Formula; Symmetry; Theory; Remark; Result; measured
monoclinic Ba₅CaGa₄; C2/m; r²SCAN; -; "NN Ga–Ga separation 2.76 Å; shortest Ca–Ga bond length 3.04 Å; shortest Ba–Ga bond length 3.35 Å"; -
orthorhombic Ni₂GeSe₃; Imm2; r²SCAN; -; "magnitude of the Ge quadrupole coupling constant 15.2 MHz; highest NQR transition frequency for Ge 2.44 MHz"; -
rhombohedral La₄RhAgAu₂; R-3m; r²SCAN; -; "intraband plasma frequency 4.10 eV; root mean square (RMS) electron velocity on the Fermi surface 4.44 ×10⁵ m/s; interconnect figure of merit ρλ 13.9 ×10⁻¹⁶ Ω m²; lowest plasma frequency ω_p 3.89 eV; ħω_p (max) 4.19 eV; product of bulk resistivity and mean free path (ρ_0λ) along the optimal axis 13.3 ×10⁻¹⁶ Ω m²"; -
tetragonal TiNbSi₂Sb₂; P4mm; r²SCAN; -; mean imaginary part of the interband dielectric function from 800 to 2500 nm 17; -
Ru3Rh; P-6m2; r²SCAN; metallic, and in good metals electrons carry most of the heat; "B/G 1.81; P-wave velocity V_P 6.71 km/s; transverse sound velocity 3.78 km/s; Debye sound velocity v_D 4.21 km/s; Debye temperature (Θ_D) 526 K; minimum lattice thermal conductivity 1.4 W/mK"; -
orthorhombic SrCuPuS₃; Cmcm; r²SCAN shifted to the HSE06 gap; -; "calculated optical absorption onset relative to E_g 0.29 eV; photon energy hν at the 10 per micron onset of direct absorption 1.88 eV; 589 nm absorption coefficient due to k-conserving transitions 7.0 per μm; ideal solar cell efficiency for a 0.5 μm thick absorber with direct absorption only 24.9 %"; -
V3PdPt12; P4/mmm; r²SCAN; -; calculated bandgap 0.0 eV; -
tetragonal Cs₂Al₂GeSi; P4mm; r²SCAN; -; "optical dielectric constant (real part, 633 nm) 14; imaginary part of the dielectric constant at a wavelength of 633 nm 6.6"; -
ThOSe; P4/nmm; r²SCAN; -; "Th 6d orbital occupancy per atom 1.7; normalized first moment of the occupied Th 6d projected density of states about the VBM -3.87 eV; Th 5f orbital occupancy per atom 0.6; normalized first moment of the occupied Th 5f projected density of states about the VBM -2.83 eV; O 2p orbital occupancy per atom 4.7; normalized first moment of the occupied O 2p projected density of states about the VBM -4.39 eV"; -
LiPuSbS4; Imma; r²SCAN+rVV10; -; enthalpy of formation -1.2 eV/atom; -
monoclinic Li₄MgSeO₆; C2; r²SCAN + spin-orbit coupling; -; "valence-band spin splitting 0.00 meV; conduction band spin-splitting energy 0.00 meV"; -
tetragonal Sr₅Ag₂Sn; I4/mcm; r²SCAN; -; "average atomic basin volume of strontium from Bader analysis 25.6 Å3; average atomic basin volume of silver from Bader analysis 45.8 Å3; average atomic basin volume of tin from Bader analysis 69.6 Å3"; -
monoclinic C₁₄H₁₈N₄O₄; P2₁/c; r²SCAN+rVV10; -; enthalpy of formation -0.3 eV/atom; -
monoclinic C₂H₅N₄O₃PZn; P2₁/c; r²SCAN+rVV10; -; "Zn 3d orbital occupancy per atom 9.9; normalized first moment of the occupied Zn 3d projected density of states about the VBM -4.21 eV; C 2p orbital occupancy per atom 2.0; normalized first moment of the occupied C 2p projected density of states about the VBM -5.29 eV; P 3p orbital occupancy per atom 1.5; normalized first moment of the occupied P 3p projected density of states about the VBM -5.50 eV"; -
tetragonal La₂Ir₃CuGe₄; P-4m2; r²SCAN; -; atomic volume 19 Å^3/atom; -
triclinic C₁₀H₉ClN₂O₆; P-1; r²SCAN+rVV10; -; splitting of the top two valence bands 0.01 eV; -
orthorhombic FrP; P2₁2₁2₁; r²SCAN+rVV10; -; "P 3p orbital occupancy per atom 3.9; normalized first moment of the occupied P 3p projected density of states about the VBM -2.74 eV"; -
tetragonal Cr₃Pd₁₂Al; P4/mmm; r²SCAN; -; enthalpy of formation -0.3 eV/atom; -
trigonal In₂HfF₆; P-3m1; r²SCAN; -; m_e* 0.66 m₀; -
orthorhombic strontium metaborate (SrB₂O₄); Pbcn; GW (G₀W₀@r²SCAN); -; calculated bandgap 8.2 eV; -
tetragonal Rb₄PaO₅; I4; r²SCAN; -; "average Rb Bader charge 0.83 e; average Pa Bader charge 2.82 e; average O Bader charge -1.23 e"; -
hexagonal La₃Se₅; P6₃/mcm; HSE06; -; calculated bandgap 0.0 eV; -
monoclinic C₄H₄KN₃O₅; P2₁/c; r²SCAN+rVV10; -; "shortest O–H bond length 0.97 Å; shortest N–H bond length 1.07 Å; shortest C–O bond length 1.23 Å; NN N–N separation 1.31 Å; shortest C–N bond length 1.34 Å; shortest K–O bond length 2.74 Å"; -
Chinese purple (BaCuSi₂O₆); I4₁/acd; r²SCAN+U; -; atomic volume 14 Å^3/atom; volume = 14.07 Å³/atom (293 K, diffraction)